DFT results

Within DFT-PBEsol, Cd2Si2As3I3 in Cm, No. 8 is found to have a calculated band gap of 0.00 eV.
Within DFT (r2SCAN), GeBiSbSe4 in R3m, No. 160 (remark: doubtful: it includes the strain energy of another functional's geometry) is found to have a ΔE_f of -0.26 eV atom⁻¹.
Ge5S4Se6 in P-3m1, No. 164 (biaxially strained by +3.6% in the (0001) plane) was studied in rev-vdW-DF2, where its volume equals 21.9 Å^3/atom.
When ZnTe (F-43m) is measured, the band gap is 2.2 eV (cubic, 298 K). ZnTe in F-43m, No. 216 was studied in GW (G₀W₀@PBE), where its calculated band gap equals 1.96 eV.
Within PET-OMAD-S+D3(BJ) (machine-learned potential), AlGaAsSb in R3m, No. 160 (remark: without LO-TO splitting) is found to have a highest Γ-point phonon frequency of 336 cm⁻¹.
ZnSiN2 in P3m1 (+1.2% biaxial strain in the (0001) plane) was studied in PET-OMat-S (machine-learned potential), where its volume equals 11.0 Å^3/atom.
In2AlAs3 in P3m1 was studied in DFT-PBEsol, where its lowest zone-centre optic mode frequency (negative when imaginary) equals 38.60 cm⁻¹.
B2NAs in P-4m2, No. 115 (biaxially strained by -1% in the (110) plane) was studied in MACE-MPA-0+D3(BJ) (machine-learned potential) (remark: doubtful: it relaxed to a cell whose proportions differ from the given one's by over 8%), where its lowest zone-centre optic mode frequency (negative when imaginary) equals 308.8 cm⁻¹.
Within DFT-PBEsol, a sheet of AlBP2 is found to have an average two-dimensional elastic modulus E_2D of 82.25 N/m.
BeCa2F6 in Immm, No. 71 was studied in DFT-PBEsol, where its ΔE_f equals -3.39 eV atom⁻¹.
Al2Nb in I4/mmm, No. 139 (at a pressure of 3 GPa) was studied in DFT-PBE, where its volume equals 16.1 Å^3/atom.
In the lab, unstrained TiO2 (phase not stated) shows a band gap of 3.05 eV (at T above 800 K). TiO2 in I41/amd, No. 141 (lattice fixed to that of HfO2) was studied in DFT-PBEsol, where its calculated band gap equals 1.73 eV.
When Zn17Lu2 (R-3m) is measured, a = 8.922, c = 13.102 Å (diffraction structure determination). Zn17Lu2 in R-3m, No. 166 was studied in DFT-PBE, where its volumetric mass density equals 8.035 g cm⁻³, its nearest-neighbor distance averaged over all atoms equals 2.619 angstrom, its lattice parameter a equals 8.932 angstrom, its unit-cell parameter c equals 13.12 angstrom and its mean Lu-site bond distance (CN = 19) equals 3.260 angstrom.
Within DFT-PBE, a two-dimensional structure of TaTe2 is found to have a lowest zone-centre optic mode frequency (negative when imaginary) of 93.50 cm⁻¹.
Within DFT-PBE, Pb2SeTe in P3m1, No. 156 is found to have a volumetric mass density of 6.297 g cm⁻³, a nearest-neighbor distance averaged over all atoms of 3.024 angstrom, a lattice parameter a of 5.368 angstrom, a unit-cell parameter c of 6.561 angstrom and a mean Pb-site bond distance (CN = 4) of 3.094 angstrom.
Within DFT (r2SCAN), ZrGeSi2O8 in P3m1, No. 156 is found to have a ΔE_f of -2.77 eV atom⁻¹.
Within PET-MAD-S 1.6 (machine-learned potential), shandite-type Pb2Pd3S2 (-1% uniaxial strain parallel to [11-20]) is found to have an E_strain of 0.395 meV per atom and a uniaxial stress (tension positive) of -0.546 GPa.
Bi2CuNi3 in P-6m2, No. 187 (lattice fixed to that of Ni3CuIn2) was studied in DFT (LDA), where its calculated band gap equals 0.00 eV.
Zn2SSe in P-4m2, No. 115 (biaxially strained by +2% in the (001) plane) was studied in DFT-PBE, where its lattice strain Δd/d_0 of the (001) planes equals -2.296 %.
AlGa4InSb6 in Cm, No. 8 (biaxially strained by +3% in the (001) plane) was studied in DFT-PBE, where its volume equals 32.3 Å^3/atom.
SnZrPb2O6 in Pmm2, No. 25 (biaxially strained by +2.4% in the (010) plane) was studied in DFT-PBEsol, where its lattice parameter a equals 4.207 angstrom, its unit cell dimension b equals 8.055 angstrom, its unit-cell parameter c equals 4.294 angstrom, its volumetric mass density equals 8.220 g cm⁻³, its nearest-neighbor distance averaged over all atoms equals 2.128 angstrom and its shortest Zr–X distance (X in the first shell) equals 1.977 angstrom.
As measured, unstrained GaInP2 (alloy, F-43m) has a highest zone-centre phonon of 372 cm⁻¹ (infrared transmission). GaInP2 in P3m1, No. 156 (biaxially strained by -3% in the (0001) plane) was studied in MACE-MPA-0+D3(BJ) (machine-learned potential) (remark: without LO-TO splitting), where its highest Γ-point phonon frequency equals 378 cm⁻¹.
zinc-blende SiGe in F-43m was studied in GFN1-xTB (tight binding), where its Vickers hardness (empirical model) equals 5.860 GPa, its polycrystalline longitudinal sound velocity equals 5.952 km/s, its aggregate shear-wave velocity V_S equals 3.277 km/s and its Debye temperature from elastic wave velocities equals 381.6 K.
B2 WMo in Pm-3m (-4.5% uniaxial strain along [111], other dimensions held) was studied in DFT (LDA), where its calculated band gap equals 0.00 eV.
SnAuNi2 in Fm-3m, No. 225 was studied in DFT (r2SCAN), where its volume equals 14.4 Å^3/atom.
Within DFT-PBEsol, Ag2H6SeSO10 in P1, No. 1 (lattice fixed to that of Na2H6SeSO10) is found to have a lowest zone-centre optic mode frequency (negative when imaginary) of 45.18 cm⁻¹, an average ε_∞ of 3.016 and a directionally averaged long-wavelength refractive index of 1.737.
Within DFT-PBE, Pd4ZrCaP4 in C2/m, No. 12 (biaxially strained by +0.5% in the (100) plane) is found to have a density of states N(E) averaged over approximately E_F ± 0.2 eV of 0.346 states/eV per atom, an E_strain of 0.308 meV per atom and a mean in-plane stress (negative in compression) of 0.688 GPa.
Within WC, TiBrCl in P4/nmm, No. 129 (remark: doubtful) is found to have an electron band mass of 1.09 m0.
Within PBE+rVV10L, Cd2SnTe3 in I4/mmm, No. 139 (lattice fixed to that of SnGe2Te3) is found to have a density of states N(E) averaged over approximately E_F ± 0.2 eV of 0.278 states/eV per atom.
Within DFT-PBE, AlNbHfC in P63mc, No. 186 is found to have a volume of 15.6 Å^3/atom.
Within PBE+U, Ga2Ni6Eu3 in Im-3m, No. 229 is found to have a lattice parameter a of 9.093 angstrom.
As measured, MnF2 (P42/mnm) has a bulk modulus of 88.3 GPa (ultrasonics). Within DFT-PBE, rutile MnF2 in P42/mnm is found to have a compression modulus of 87 GPa.